First-principles data

Crystal	Space group	Case	Method	Result	expt.
Cd3HgTe4	P-43m	-	LDA	Poisson's ratio (Hill average) 0.350; longitudinal speed of sound in a polycrystal 3.184 km/s; transverse speed of sound in a polycrystal 1.528 km/s; elastic Debye temperature 158.4 K	-
Co3Fe5	Cmm2	at 12 GPa	EAM (force field)	volume 10.8 Å³/atom	-
niobium vanadium molybdenum oxide NbVMoO8	Cm, monoclinic	-1% [001] uniaxial strain	PBEsol	volume 13.2 Å³/atom	-
tetragonal PbTiO3	P4mm	-	PBE0	theoretical smallest direct gap 4.628 eV	-
fluorite-type CoSi2	Fm-3m	-1% biaxial strain in the (111) plane	SevenNet-l3i5 (machine-learned potential)	energy relative to the unstrained cell 1.849 meV/atom; mean in-plane stress, positive in tension -2.271 GPa	-
Ge2In2S5	-	two-dimensional structure	r2SCAN	ionization energy 6.06 eV	-
magnesium phosphide Mg3P2	P-3m1, trigonal	-	PET-OMat-S+D3(BJ) (machine-learned potential)	bulk modulus 68 GPa	-
gold indium chloride AuInCl4	C2/m, monoclinic	-	PBE+D3	mean electron effective mass 0.49 m_e	-
Sn2CSi	P3m1, trigonal	-	PBE	volume 20.6 Å³/atom	-
tetragonal ZrOS	-	-1.5% equibiaxial strain in (001)	PET-OMat-S (machine-learned potential)	volume 13.7 Å³/atom	unstrained ZrOS (P213): volume = 15.40 Å³/atom (diffraction)
Sr2InTaO6	C2/m	-	PBE	volume 13.8 Å³/atom	volume = 13.61 Å³/atom (diffraction)
Mn-Fe-Ni compound MnFe5Ni6	P4/mmm, tetragonal	-	MACE-MPA-0 (machine-learned potential)	formation energy -0.04 eV/atom	-